When beta-PtO2 (-3% uniaxial strain along [001]) is calculated with DD-r²SCANH, the calculated band gap is 1.40 eV. In the lab, PtO2 (P-3m1) shows a band gap of 1.3 eV (film, optical).